Crystal  Space group  Case  Functional  Remark  Result  expt.
tetragonal Cd₄Sb₂O  I4/mmm  -  RPBE  -  V/N 23.8 Å³/atom  -
rock-salt hafnium(III) nitride  Fm3̄m  -  r²SCAN+rVV10  -  elastic stiffness c44 129.3 GPa; Poisson's ratio νH in the Hill approximation 0.252; longitudinal wave velocity of the polycrystalline aggregate 6.105 km s⁻¹; polycrystalline shear wave velocity 3.514 km s⁻¹; ΘD (elastic) 514.6 K  C44 = 150 GPa (295 K, neutron scattering), Poisson's ratio = 0.25 (cubic), Debye temperature = 421 K (B1, calorimetric, computed per mole of metal atoms, not per mole of all atoms, low-temperature specific heat)
cubic perovskite lanthanum aluminium oxide  -  +2% biaxial strain in the (001) plane  PET-MAD-S 1.6 (machine-learned potential)  -  V/N 11.1 Å³/atom  unstrained LaAlO3 (Pm-3m): volume = 11.11 Å³/atom (diffraction)
rhombohedral GeS (germanium(II) sulfide)  R3m  +2% uniaxial strain along [0001]  PBEsol  -  strain energy 0.897 meV/atom; uniaxial stress σ (positive in tension) 0.856 GPa  -
tetragonal ordered Ta₀.₅Nb₀.₅Ru₃  P4/mmm  -  PBEsol  -  formation energy from the elements -0.15 eV per atom  -
cubic Ca₂Ge (dicalcium germanide)  Fm3̄m  +1.5% biaxial strain in the (001) plane  PET-OMat-S (machine-learned potential)  -  strain energy 3.460 meV/atom; average of the two in-plane principal stresses (tension taken as positive) 1.166 GPa  -
monoclinic Si (elemental silicon)  C2/m  +2.4% uniaxial strain along [100]  GFN1-xTB (tight binding)  -  V/N 23.2 Å³/atom  unstrained Si (Fd-3m): volume = 20.02 Å³/atom (298 K, diffraction)
Sc2PbS4  Pnma  -  r²SCANh  -  calculated band gap 2.56 eV  -
rhombohedral CdGeP₂ (cadmium germanium diphosphide)  R3m  +3% biaxial strain in the (0001) plane  PBEsol  -  length of lattice vector a 4.131 Å; lattice constant c 19.26 Å; ρ 4.322 g/cm^3; mean distance to the closest neighbouring atom 2.388 Å; minimum first-shell distance around Ge 2.265 Å; longest Ge bond length in the first coordination shell 2.534 Å  unstrained CdGeP2 (chalcopyrite, I-42d): density = 4.48 g/cm³
mohite (dicopper tin trisulfide)  -  +2% biaxial strain in the (001) plane  AM05  -  calculated band gap 0.00 eV  -
rhombohedral AlGaO₃  R32  -3.6% biaxial strain in the (10-10) plane  PBE  -  lattice constant c 12.89 Å; ρ 5.336 g/cm^3; mean distance to the closest neighbouring atom 1.868 Å; minimum first-shell distance around Ga 1.884 Å; longest Ga bond length in the first coordination shell 2.156 Å; relative change in the (101̄0) interplanar spacing 2.865 %  -
orthorhombic MoHfN₂  Imm2  -1.5% uniaxial strain along [100], other dimensions held  PBE  -  density of states within about 0.2 eV of the Fermi energy 0.358 states/eV per atom; strain energy 4.040 meV/atom; uniaxial stress σ (positive in tension) -7.350 GPa  -
rhombohedral V₁₇Lu₂C₃  R3̄m  -  PBE  -  formation energy from the elements -0.10 eV per atom  -
wurtzite aluminium arsenide  P6₃mc  -  PBEsol  without LO-TO splitting  highest Γ-point phonon frequency 357 cm^-1  AlAs (zinc blende, F-43m): highest zone-centre phonon = 363 cm⁻¹ (Raman)
trigonal SnCdCu₂O₄  P3̄m1  -  WC  -  magnetic moment 0.00 μ_B/atom  -
rhombohedral MgGaAlO₄  R3m  at 9 GPa  PBEsol  -  (V − V0)/V0 -4.414 %  -